Simulation summary

## W4ZrSc (#216), -2.25% biaxial strain parallel to (111), zero out-of-plane strain
hybrid DFT (HSE06) results
N(E) within ~0.2 eV of EF: 0.517 states/eV per atom
E(ε) − E(0): 29.90 meV per atom
average in-plane stress (σxx + σyy)/2 (tensile > 0): -12.39 GPa

## antiperovskite Sr3NSb (Pm-3m)
DFT (r2SCAN) results
volume: 28.0 Å3/atom

## Al2ScCNO (#166), +3% uniaxial strain parallel to [11-20]
SevenNet-l3i5+D3(BJ) (machine-learned potential) results
lowest zone-center optical phonon frequency (negative if imaginary): 106.7 cm-1

## VCo (Pm-3m)
SCAN results
magnetic moment: 0.99 μB/atom

## La4Se3OAt4 (#8)
HSE06+D3(BJ) results
electron effective mass m*: 1.04 mₑ

## CsRbLi2Zn2O4 (C222), +2% uniaxial strain along [001]
DFT (r2SCAN) results
calculated VBM–CBM gap: 2.91 eV

## MgZrSc2 (#25)
DFT-PBEsol results
N(E) within ~0.2 eV of EF: 1.381 states/eV per atom
average vF: 1.995 10⁵ m/s
modulus of rigidity (Hill average): 29.91 GPa
modulus of elasticity (Hill average): 76.91 GPa
ħω_p (directional average): 2.840 eV
(ρλ)_avg over directions: 14.61 10⁻¹⁶ Ω m²

## Mg4TeS2Se (#25)
hybrid DFT (HSE06) results
calculated VBM–CBM gap: 2.59 eV

## VMoSe4 (#187)
DFT-PBEsol results
remark: doubtful: it includes the strain energy of another functional's geometry
E_f: -0.69 eV atom⁻¹

## RhO2F6 (#2), under 4 GPa pressure
r²SCAN+D3(BJ) results
volume: 11.6 Å3/atom
expt.: RhO2F6 (P-1) at ambient pressure: volume = 12.90 Å³/atom (diffraction)

## PbLi2Se3 (#44)
DFT-PBEsol results
remark: doubtful
static k value: 12.9

## BiSbOSe2 (#36)
DFT-PBEsol results
E_f: -0.57 eV atom⁻¹

## BSe (#225)
DFT (LDA) results
N(E) within ~0.2 eV of EF: 0.270 states/eV per atom
average vF: 14.22 10⁵ m/s

## CrAu2O2 (#164)
AM05 results
remark: doubtful: the k-mesh, or the interpolation on it, may be too coarse
magnetic moment: 0.54 μB/atom

## TaW2Ti (Imm2)
PBEsol+DMFT results
largest persistent d-electron local moment in the paramagnet: 0.120 Bohr magnetons
maximum instantaneous local moment of a d shell: 1.589 Bohr magnetons
effective mass enhancement: 1.046

## Sn2GePb7 (#160)
DFT (LDA) results
E_f: 0.26 eV atom⁻¹